DFT results

DFT (PBE) run on VTiW2O8 (space group No. 65), (010) facet, 10.3-Å-thick slab (remark: doubtful) finished: surface formation energy = 0.90 J/m²
r2SCAN+rVV10 run on V2O5, (010) film, about 12 Å thick, with S for the outermost O finished: ionization potential (IP) = 6.96 eV
PET-MAD-S 1.6 (machine-learned potential) run on Pt3TeSe5 (space group No. 8), neutral Te on the Pt site (next to 5 Se and 1 Te), supercell size: 27 atoms, reference: pure elements (remark: doubtful: it includes the strain energy of another functional's geometry) finished: defect formation enthalpy ΔH_f = 2.20 eV
DFT (PBEsol) run on TiAgRbO3 (space group No. 15) finished: formation energy from the elements = -2.02 eV per atom
DFT (PBEsol) run on ordered PbS0.5Se0.5 (space group No. 47), biaxially strained by +0.75% in the (100) plane ({110} in cubic notation) finished: lattice constant a = 4.218 Å, b-axis length = 4.281 Å, lattice parameter c = 6.049 Å
DFT-LDA run on ordered Si0.5Ge0.5 (space group No. 156), neutral vacancy on the Si sublattice, Si-rich case, periodic cell with 36 atoms (remark: doubtful) finished: defect formation enthalpy ΔH_f = 2.32 eV
SevenNet-l3i5 (machine-learned potential) run on Si4GeC3 (space group No. 1) (remark: doubtful: the cell and its end members may not have kept one structure) finished: energy of mixing ΔE_mix (reference states: SiGe and SiC, both in space group Cmc21) = -99.72 meV per atom
DFT (PBEsol) run on Na3Li3CdBr8 (space group C2/m) finished: theoretical widest DOS gap near the Fermi level E_F = 3.280 eV, theoretical HOMO-LUMO energy gap ΔE_HL = 3.280 eV
r2SCAN meta-GGA run on Mo2WSi6 (space group No. 21), (001) facet, 19.7-Å-thick slab finished: work function = 4.13 eV
RPBE run on CuTa (space group No. 166), (11-20) facet, 8.3-Å-thick slab finished: work function = 3.55 eV
PW91 run on ordered PbS0.5Se0.25Te0.25 (space group No. 12), (100) facet, 21.1-Å-thick slab (remark: doubtful: it includes the strain energy of another functional's geometry) finished: surface formation energy = 0.40 J/m²
DFT-LDA run on Co4NbTi (space group No. 216), Ni on the Co site, substituted fraction x = 1/16 finished: average DOS within approximately ±0.4 eV of the Fermi level = 1.388 states/eV per atom
DFT (PBEsol) run on ordered Sn0.5Si0.5O2 (space group No. 65), (010) facet, 9.7-Å-thick slab finished: ionization potential (IP) = 7.02 eV
PBE+D3(BJ) run on AgP2BiSe6 (space group R-3), sheet, 2 layers finished: theoretical min. direct gap = 1.446 eV [expt.: bulk AgP2BiSe6 (R-3): smallest direct gap 1.67 eV (20 K, micro-thermoreflectance)]
DFT (PBE) run on TiNbSrBaO6 (space group No. 129) (remark: doubtful: it includes the strain energy of another functional's geometry) finished: formation energy from the elements = -3.09 eV per atom
rev-vdW-DF2 run on WSSe (space group No. 187) finished: lattice constant a = 3.233 Å, lattice parameter c = 12.76 Å
rVV10 run on B20 CoSi (space group No. 198), (001) facet, 8.9-Å-thick slab finished: work function = 4.70 eV [expt.: CoSi (P213): work function 4.87 eV (polycrystal)]
PET-OMAD-S (machine-learned potential) run on tetragonal WSi2 (space group I4/mmm), Nb substituting for W, under -2.4% of biaxial strain in the (001) plane, 1 in 9 finished: substitutional energy = -0.32 eV
DFT (PBE) run on ordered W0.75Mo0.25Se2 (space group No. 187), neutral vacancy on the W sublattice (site 2 of 2), 36-site supercell finished: theoretical HOMO-LUMO energy gap ΔE_HL = 0.000 eV
PET-OMAD-S (machine-learned potential) run on Pb3CdSe4 (space group No. 221) finished: bulk modulus = 51 GPa
HSE06 hybrid DFT run on GeBi2Te4 (space group No. 166), 2D sheet, 2 ML finished: theoretical energy band gap = 0.98 eV [expt.: bulk GeBi2Te4 (R-3m): band gap 0.2 eV]
DFT (PBE) run on NiCoFe2 (space group No. 123), (110) facet, 8.2-Å-thick slab finished: average distance from each atom to its closest neighbor = 2.406 Å, separation of the film's two opposite outermost atomic planes = 6.360 Å, minimum atomic pair distance r_min = 2.381 Å
HSE06@PBE run on ordered ZrNCl0.75I0.25, 2D sheet finished: theoretical energy band gap = 3.12 eV
r2SCAN meta-GGA run on CdZn2In2O6 (space group R3m), Mg substituting for Zn (site 1 of 2), 1 in 8 finished: theoretical widest DOS gap near the Fermi level E_F = 1.045 eV, theoretical HOMO-LUMO energy gap ΔE_HL = 1.045 eV